DFT results

Crystal	Space group	Case	Theory	Remark	Result	measured
TiNbRu2	Fm-3m	-	DFT (r2SCAN)	-	mean atomic volume 15.1 A^3/atom	-
baddeleyite (zirconia)	-	(001) face, film thickness 7.8 Å	HSE06@PBE	-	EA 2.55 eV	ZrO2 (phase not stated): electron affinity = 2.5 eV
PtPdSe2S2	P21/c	(001) face, film thickness 8.4 Å	DFT (PBEsol)	-	work function φ 5.11 eV	-
RuCoNi	P3m1	(11-20) face, film thickness 3.9 Å	DFT (PBEsol)	-	work function φ 4.50 eV	-
CoPd	-	(100) film, ≈8-Å-thick layer, film plane {110} in the underlying cubic frame, outermost Pd exchanged for Cu	DFT (PBEsol)	-	mean nearest-neighbour distance 2.409 angstrom; z_max − z_min of the atomic positions 6.402 angstrom; shortest interatomic distance between a substituted site and the remainder of the film 2.451 angstrom	-
CdZnO2	R3m	(11-20) face, film thickness 6.9 Å	DFT (PBE)	-	ionization potential 5.74 eV	-
GeSi5	Imm2	(100) face, H-terminated 7.7 Å slab	WC	doubtful: it includes the strain energy of another functional's geometry	surface energy referenced to the bulk and molecular H2 0.135 J/m2	-
Hf2ZrTiN4Br4	Fmm2	-	PBE+D3(BJ)	-	VRH shear modulus G 30.21 GPa; aggregate Young's modulus Y (VRH) 73.25 GPa; maximum zone-centre phonon frequency ω_max of the modelled cell 805.8 cm^-1; formation energy referenced to the Pmm2 phases of HfZrN2Br2 and HfTiN2Br2 -0.225 meV/atom; Hill-averaged Poisson ratio 0.212	-
TiMoSe2Te2	P3m1	neutral Se-on-Te antisite (next to 3 Mo), 24 atoms per supercell	DFT-LDA	-	DOS near E_F (about ±0.4 eV) 0.414 states/eV per atom	-
W3MoS2Se6	Cm	neutral Mo self-interstitial, 24-atom supercell, referenced to the pure elements	DFT (r2SCAN)	doubtful: it includes the strain energy of another functional's geometry	E_form 3.83 eV	-
WSiGe	Pmmn	(010) surface, 12.1 Å film	revPBE	doubtful: it includes the strain energy of another functional's geometry	γ_surf 1.78 J/m2	-
Ni3Sn4	C2/m	(110) face, film thickness 7.8 Å	DFT-LDA	-	DOS near E_F (about ±0.2 eV) 0.679 states/eV per atom	-
NaNbS3	R3m	-	DFT (PBE)	-	mean atomic volume 23.6 A^3/atom	-
GeSi2N4	P21/m	(010) face, film thickness 4.4 Å	DFT (PBEsol)	-	mean nearest-neighbour distance 1.700 angstrom; z_max − z_min of the slab's atomic positions 3.671 angstrom; shortest nearest-neighbor distance 1.616 angstrom	-
CdSb (cadmium antimonide)	Pbca	(001) face, film thickness 13.1 Å	DFT (r2SCAN)	-	ionization potential 4.63 eV	-
ZrTiSe4	P2/m	sheet, 4 monolayers	DFT (r2SCAN)	doubtful	work function φ 5.45 eV	-
Ta3VSe8	C2/m	sheet, layer number N = 1	DFT (r2SCAN)	doubtful	work function φ 4.89 eV	-
rosiaite (lead metaantimonate)	-	(11-20) face, film thickness 10.8 Å	DFT (PBEsol)	-	computed band gap E_g 2.24 eV	bulk PbSb2O6 (P-31m): band gap = 3.54 eV (powder, UV-vis diffuse reflectance)
SnSeS	Imma	(110) surface, 13.3 Å film	DFT (PBE)	doubtful: it includes the strain energy of another functional's geometry	γ_surf 0.23 J/m2	-
greenockite (cadmium sulfide)	-	(11-20) face, film thickness 4.1 Å	HSE06@PBE	-	ionization potential 6.81 eV	CdS (P63mc): ionisation energy = 7.26 eV (photoemission)
Pb3Si2C	I-4m2	(100) face, film thickness 4.1 Å	DFT-LDA	-	γ_surf 0.66 J/m2	-
HfSn3S8	P-3m1	sheet, 3 monolayers	DFT-LDA	-	computed band gap E_g 0.73 eV	-
Zr5Al2C3	C2/m	Hf substitutional on Zr (site 3 of 3), on 1 of 15 sublattice sites	PET-MAD-S 1.6 (machine-learned potential)	-	energy of substitution -0.05 eV	-
PdTiMoS6	Cm	sheet, 3 monolayers	r2SCAN+rVV10	-	energy of cleavage 0.46 J/m2	-
In2ScAlN4	Cm	(010) surface, 6.9 Å film	PET-OMat-S+D3(BJ) (machine-learned potential)	-	γ_surf 1.69 J/m2	-
In2AsO5	P-1	-	MACE-MPA-0 (machine-learned potential)	-	elastic Debye temperature θ_D 367.0 K	-
Ti2HfSnS8	C222	-	DFT (PBE)	-	ρ_calc 3.786 g/cc; mean nearest-neighbour distance 2.420 angstrom; a-axis length 7.054 angstrom; b-axis lattice constant 11.52 angstrom; cell parameter along the c axis 7.012 angstrom; average distance from Sn to its 6 nearest neighbors 2.540 angstrom	-
In2Al2P2SbAs	Pm	-	PET-MAD-S 1.6 (machine-learned potential)	-	formation energy referenced to the R3m phases of InAlPAs and InAlPSb 8.966 meV/atom	-
Ta2O5 (tantalum pentoxide)	Cmmm	(010) face, film thickness 19.7 Å	MACE-MPA-0 (machine-learned potential)	-	γ_surf 0.69 J/m2	-
Ti2NO	R-3m	(11-20) face, film thickness 9.0 Å	DFT (PBEsol)	-	computed band gap E_g 0.00 eV	-
PdSe (palladium(II) selenide)	P63/mmc	(10-10) face, film thickness 13.3 Å	PW91	-	work function φ 5.20 eV	-
Rb2Hg7	P-3m1	-	MACE-MPA-0 (machine-learned potential)	-	mean atomic volume 34.4 A^3/atom	-